Within GGA-PBEsol, CsK2OCl (P4/mbm, #127) is found to have a K0 of 19 GPa.

Within MACE-MPA-0 (machine-learned potential), Ba2HgP2 (Cmc2_1, #36) is found to have a K0 of 39 GPa.

Within PET-OMat-S (machine-learned potential), CrRu2Pt3 (Amm2, #38) is found to have a K0 of 248 GPa.

Within PET-OMAD-S (machine-learned potential), KNaC2 (Pnma) is found to have a K0 of 27 GPa.

RhCu5 (C2/m, #12) was studied in GGA-PBEsol, where its K0 equals 185 GPa.

Cs3RbSr4Sb4 (I4mm) was studied in HSE, where its K0 equals 16 GPa.

Within PET-OMat-S+D3(BJ) (machine-learned potential), MgAl2S4 (I-42m, #121) is found to have a K0 of 47 GPa.

Within SevenNet-l3i5+D3(BJ) (machine-learned potential), In2Se2S3 (C2/m, #12) is found to have a K0 of 22 GPa.

Within GGA-PBEsol, SrPb2Te3 (P-3m1) is found to have a K0 of 41 GPa.

Ni2PtAg5 (Cmmm) was studied in EAM (force field), where its K0 equals 132 GPa.

MgInSiN3 (Cc, #9) was studied in PET-MAD-S 1.6 (machine-learned potential), where its K0 equals 160 GPa.

W5MoAlNi (Pmm2) was studied in GGA-PBEsol, where its K0 equals 279 GPa.

Ru3ZnSi2 (P4/mmm) was studied in PET-MAD-S 1.6 (machine-learned potential), where its K0 equals 212 GPa.

Ga2AlP2Sb (Imm2, #44) was studied in GGA-PBEsol, where its K0 equals 72 GPa.

Cs2RbI3 (Immm, #71) was studied in SevenNet-0 (machine-learned potential), where its K0 equals 10 GPa.

Within PET-MAD-S 1.6 (machine-learned potential), AgAu5Cu10 (Immm) is found to have a K0 of 131 GPa.

Na2AgI3 (C2/m, #12) was studied in r²SCAN, where its K0 equals 22 GPa.

ScTi3Co6Ni2 (R3m, #160) was studied in SevenNet-l3i5 (machine-learned potential), where its K0 equals 158 GPa.

Within PET-OMAD-S (machine-learned potential), Nb4GaGe (P4/mcc) is found to have a K0 of 162 GPa.

Within GGA-PBEsol, MgZr3 (Fmmm, #69) is found to have a K0 of 86 GPa.

Sc2Pd2Sn (R-3m) was studied in GGA-PBEsol, where its K0 equals 113 GPa.

SrMg2Rh2 (I4/mmm, #139) was studied in GGA-PBEsol, where its K0 equals 70 GPa.

Ba4CuZn (P4/mmm) was studied in PET-OMat-S (machine-learned potential), where its K0 equals 14 GPa.

Within rigid-ion Morse (force field), LiNbO3-type MgTiO3 is found to have a K0 of 195 GPa. In the lab, MgTiO3 (R-3) shows a bulk modulus of 161 GPa (single crystal, high-pressure single-crystal X-ray diffraction).